When Ni1 Se3 Sn1 Zr1 (Cmcm) is calculated with r²SCAN+rVV10, the formation energy is -0.89 eV/atom.
When YAg2In (P63/mmc) is calculated with r²SCAN, the volume is 21.9 Å³/atom. When YAg2In (Fm-3m) is measured, the volume is 20.66 Å³/atom (diffraction).